First-principles data

At the r2SCAN level, Mg2RhAu3Zn10 (Cm) shows a volume per atom of 15.7 A^3/atom. At the r2SCAN level, BiIn<sub>4</sub>S<sub>3</sub> (I4/mmm) (at 3 GPa) shows an a of 5.774 angstrom, a cell length c of 11.28 angstrom, a calculated density of 6.748 g cm⁻³, a mean nearest-neighbour distance of 2.772 angstrom, a shortest bond length from In to its first coordination sphere of 2.670 angstrom and a maximum first-shell In–neighbour separation r<sub>max</sub> of 2.971 angstrom. At the LDA level, Mn<sub>3</sub>Fe<sub>5</sub> (I4/mmm) shows an average DOS within approximately ±0.2 eV of the Fermi level of 1.304 states/eV per atom, a DOS spin polarization near E<sub>F</sub> of 49.05 % and a largest atomic spin magnetic moment of 1.973 μB. According to PBEsol, In5GaAl2N4Sb4 (Pm) has an average DOS within approximately ±0.4 eV of the Fermi level of 0.266 states/eV per atom. At the HSE06 level, chi-Co<sub>3</sub>W (-1.2% biaxial strain in the (0001) plane) shows an average DOS within approximately ±0.2 eV of the Fermi level of 0.207 states/eV per atom, a DOS spin polarization near E<sub>F</sub> of -21.12 % and a largest atomic spin magnetic moment of 1.151 μB. At the PBEsol level, MnRb<sub>2</sub>Br<sub>4</sub> (Fmmm) (+2% uniaxial strain along [001]) shows a theoretical band gap of 2.05 eV. At the HSE06+D3 level, NbVO<sub>5</sub> (P4/nmm) shows a theoretical band gap of 2.99 eV. At the PBEsol level, TaFe6Ga (P4/mmm) (+1.5% uniaxial strain along [001]) shows an a of 3.530 angstrom, a cell length c of 7.705 angstrom, a calculated density of 10.13 g cm⁻³, a mean nearest-neighbour distance of 2.496 angstrom, a shortest bond length from Ta to its first coordination sphere of 2.496 angstrom and a maximum first-shell Ta–neighbour separation r<sub>max</sub> of 2.677 angstrom. At the PET-OMat-S (machine-learned potential) level, CoPd3 (Cmmm) shows a volume per atom of 14.4 A^3/atom. According to r2SCAN, AgYTe<sub>2</sub> (C2/m) has a directionally averaged hole effective mass (harmonic mean) of 0.302 mₑ, a G<sub>VRH</sub> of 17.36 GPa, a VRH Young's modulus of 44.66 GPa, a Poisson's ratio ν<sub>H</sub> in the Hill approximation of 0.286 and a longitudinal acoustic velocity (polycrystalline average) of 3.102 km/s. At the HSE06 level, uranium diantimonide (P4/nmm) (remark: not the ground state) shows a magnetic moment per atom of 0.70 μB per atom. At the r2SCAN level, Hf<sub>4</sub>Si<sub>2</sub>CN (P-3m1) shows an average DOS within approximately ±0.2 eV of the Fermi level of 0.330 states/eV per atom, a G<sub>VRH</sub> of 110.5 GPa, a VRH Young's modulus of 275.0 GPa, an elastic stiffness coefficient c<sub>11</sub> of 289.6 GPa, an elastic stiffness coefficient c<sub>12</sub> of 97.59 GPa and an elastic stiffness coefficient c<sub>13</sub> of 131.7 GPa. At the r2SCAN-L level, Sr<sub>3</sub>Al<sub>3</sub>Ge<sub>2</sub>TaO<sub>14</sub> (P321) (remark: doubtful) shows a directionally averaged hole effective mass (harmonic mean) of 3.111 mₑ. At the PBE0 level, PbTl<sub>2</sub>Br<sub>4</sub> (C2/m) shows a theoretical band gap of 3.57 eV. At the PBEsol+D3 level, C<sub>26</sub>H<sub>12</sub>S<sub>8</sub> (P-1) (remark: doubtful) shows a CBM effective mass of 3.05 mₑ. At the PET-OMAD-S+D3(BJ) (machine-learned potential) level, C2H18CdN2O12S2 (P-1) (at 1 GPa) shows a volume per atom of 8.5 A^3/atom. Measurements on C2H18CdN2O12S2 (P-1) at ambient pressure find a volume of 9.09 Å³/atom (293 K, diffraction).